Computed values

Compound, Symmetry, Functional, Remark, Result, experiment
scandium triiodide (ScI3), "P63/m, hexagonal", TASK, -, calculated min. direct gap 2.499 eV, -
tin monoselenide (SnSe), "I4/m, tetragonal", HSE06 hybrid DFT, -, calculated min. direct gap 1.792 eV, "SnSe (orthorhombic layered Pmcn, Pnma): smallest direct gap 1.05 eV (300 K, polarised white-light reflection/transmission)"
Cd3ZnS3Te, "P3m1, trigonal", HSE06 hybrid DFT, -, volume 26.3 Å3/atom, -
Ca2V2S3O3, "Fmm2, orthorhombic", r2SCAN meta-GGA, not the ground state; doubtful: it relaxed to a cell whose proportions differ from the given one's by over 8%, magnetic moment 0.20 μB per atom, -